Simulation summary

Crystal; Space group; Case; Theory; Remark; Result; experiment
NaInSe2; R-3m, rhombohedral; (0001) in-plane biaxial strain of -1.2%; PBEsol on HSE06 bands with spin–orbit coupling; -; "directionally averaged electron mobility at room temperature 85.67 cm² V⁻¹ s⁻¹; mean μe in the strained plane at room temperature 93.41 cm² V⁻¹ s⁻¹; out-of-plane component of the electron mobility μn under in-plane strain (300 K) 70.21 cm² V⁻¹ s⁻¹; p-type carrier mobility at room temperature (orientational average) 13.05 cm² V⁻¹ s⁻¹; μh (strain-plane average, 300 K) 18.19 cm² V⁻¹ s⁻¹; μh (300 K, perpendicular to the strained plane) 2.793 cm² V⁻¹ s⁻¹"; -
MgAl2O4 spinel; Fd-3m; -; DFT (PBEsol); -; "min. optical phonon freq. at Γ (imag. as negative) 254.3 cm⁻¹; Tr(κL)/3 at room temperature 34.39 W m⁻¹ K⁻¹; mean phonon thermal conductivity κph at room temperature, excluding phonon-isotope scattering 34.81 W m⁻¹ K⁻¹"; thermal conductivity 15 W/(m K) (ceramic)
PbGe; F-43m, cubic; -; DFT-LDA; -; atomic volume 29.3 Å³ per atom; -
BeSnS2; P3m1, trigonal; -; DFT (PBEsol); -; atomic volume 21.6 Å³ per atom; -
B2 TiRu; Pm-3m; +3% biaxial strain in the (110) plane; DFT (r2SCAN); -; bulk resistivity at room temperature 6.3 μΩ·cm; -
ZnSiN2; P3m1; -; DFT (PBE); -; theoretical energy band gap 0.61 eV; -
In2SbAs; P-4m2, tetragonal; -; DFT (PBE); -; atomic volume 33.0 Å³ per atom; -
hcp magnesium; -; -; PET-OMAD-S (machine-learned potential); -; "modulus of rigidity (Hill average) 19.65 GPa; Hill Young's modulus EH 49.77 GPa; elastic stiffness constant C11 62.88 GPa; elastic stiffness constant C12 25.17 GPa; elastic stiffness constant C13 18.92 GPa; elastic stiffness constant C33 67.69 GPa"; shear modulus 16.5 GPa (298 K), Young's modulus 44.7 GPa, C11 59.7 GPa (hcp, single crystal, 298 K), C12 26.1 GPa (hcp), C13 21.7 GPa, C33 61.7 GPa (experimental value quoted from the AIP Handbook)
A15 Ti3Hg; Pm-3n, cubic; -; DFT (PBEsol); -; compression modulus 132 GPa; -
Pd2GeSi; P4/mmm, tetragonal; -; DFT (r2SCAN); -; c-axis resistivity–mean free path product 8.630 10⁻¹⁶ Ω m²; -
SnSi3; P-4m2, tetragonal; -2.4% strain applied along the [100] axis; PW91; -; "elastic strain energy 5.491 meV/atom; uniaxial stress (tension positive) -3.108 GPa"; -
rock-salt NaCl; Fm-3m; -; TASK; -; conduction-band effective mass 0.45 m_e; -
LaRuSi3; I4mm, tetragonal; -; DFT (r2SCAN); -; c-axis resistivity–mean free path product 12.48 10⁻¹⁶ Ω m²; -
AuPd2In; P-3m1; -; DFT (r2SCAN); -; atomic volume 17.3 Å³ per atom; -
Y2C; R-3m; +1.5% uniaxial strain along [0001]; DFT (PBEsol); without LO-TO splitting; highest phonon wavenumber at q = 0 (without LO–TO splitting) 397 cm⁻¹; -
Ag2AlInTe4; I-4, tetragonal; -; HSE06@PBE; -; theoretical energy band gap 1.41 eV; -
Ba2ZnN2; I4/mmm, tetragonal; -; DFT (PBE); -; conduction-band effective mass 0.78 m_e; -
defect chalcopyrite zinc gallium telluride; -; -; PET-OMAD-S (machine-learned potential); -; compression modulus 33 GPa; ZnGa2Te4 (alloy, I-42m): bulk modulus 39.8 GPa (295 K, diamond-anvil X-ray diffraction to 12.1 GPa)
defect chalcopyrite cadmium thiogallate; -; at 3 GPa; DFT-LDA; -; conduction-band effective mass 0.21 m_e; CdGa2S4 (I-4) at ambient pressure: electron mass 0.19 m_e (single crystal, in the basal plane, 10 K, analysis of measured exciton spectra)
w-boron nitride; P6_3mc, hexagonal; -; DFT (PBEsol); -; hole conductivity effective mass (directional harmonic mean) 0.692 m_e; -
BeZnS2; P3m1, trigonal; -; DFT (PBEsol); -; theoretical lowest direct band-gap energy E_dir 3.155 eV; -
RhNiAl2; P4/mmm, tetragonal; -; DFT (PBEsol); -; compression modulus 191 GPa; -
AgZnPS4; I-4; -; DFT (PBEsol); -; conduction-band effective mass 0.36 m_e; -
ZnMg2N2; P-3m1; -; DFT (PBEsol); -; theoretical lowest direct band-gap energy E_dir 0.787 eV; -